Simulation summary

r2SCAN gives Ga4InSb5 in R3m (+2.4% (0001) biaxial strain) an a-axis length of 4.501 Å, a lattice parameter c of 53.36 Å, a density of 5.334 g cm⁻³, a mean nearest-neighbour (NN) spacing of 2.681 Å, a smallest first-neighbour distance of gallium of 2.655 Å and a largest Ga–ligand distance in the first coordination shell of 2.726 Å.
r2SCAN predicts that NiRb2Br5 in I4mm (remark: without LO-TO splitting) has a top zone-centre optical mode of 274 cm-1.
r2SCAN gives CdMg3Se4 in Cmmm a heat of formation of -1.24 eV per atom.
r2SCAN+rVV10 gives Pb3PtSr in I4mm (at 5 GPa) an electronic density of states near the Fermi level (within about 0.2 eV) of 0.301 states/eV per atom.
HSE06 predicts that Ba4PoTe3 in Pm-3m (+1.6% (001) biaxial strain) has a computed electronic band gap of 2.28 eV.
WC gives Zn2AuLaGe in I4mm a computed electronic band gap of 0.00 eV.
HSE06 gives anhydrous cadmium sulfate in Pmn2_1 (cell parameters taken from MgSO4) a computed min. direct gap of 6.008 eV.
RPA@r2SCAN gives NbHfC in R3m a heat of formation of -0.60 eV per atom.
HSE12 predicts that C15 Cr2Ti (+2.25% [001]/[110] shear strain) has a lowest zone-center optical phonon frequency (negative if imaginary) of 246.1 cm-1.
PET-OMat-S (machine-learned potential) gives PtIrMg4Si2 in P-6m2 a K0 of 100 GPa.
TASK predicts that Pb4CdSTe4 in R3m has a mh* (harmonic average over directions) of 0.247 m0.
r2SCAN+D4 gives silicon(IV) oxide in P6_322 (+1.12% [11-20]/[1-100] shear strain) a computed min. direct gap of 6.255 eV. Measurements on unstrained SiO2 (P42/mnm) find an optical gap of 8.75 eV (single crystal, 290 K, optical absorption threshold).
MACE-MPA-0 (machine-learned potential) predicts that VNbSi in P4/nmm has an elastic stiffness constant C44 of 92.19 GPa and a Voigt-Reuss-Hill Poisson ratio ν_VRH of 0.297.
r2SCAN+D3(BJ) gives dimagnesium silicate in P-3m1 (+2.4% uniaxial strain parallel to [1-100]) an E(ε) − E(0) of 2.583 meV per atom and an axial stress under uniaxial loading (tensile positive) of 3.231 GPa.
HSE06 gives AlZn2Y4Mg in R-3m an electronic density of states near the Fermi level (within about 0.2 eV) of 0.643 states/eV per atom.
DSH gives Pb2BaO3 in Imma (cell parameters taken from BaSn2O3) a computed electronic band gap of 2.46 eV.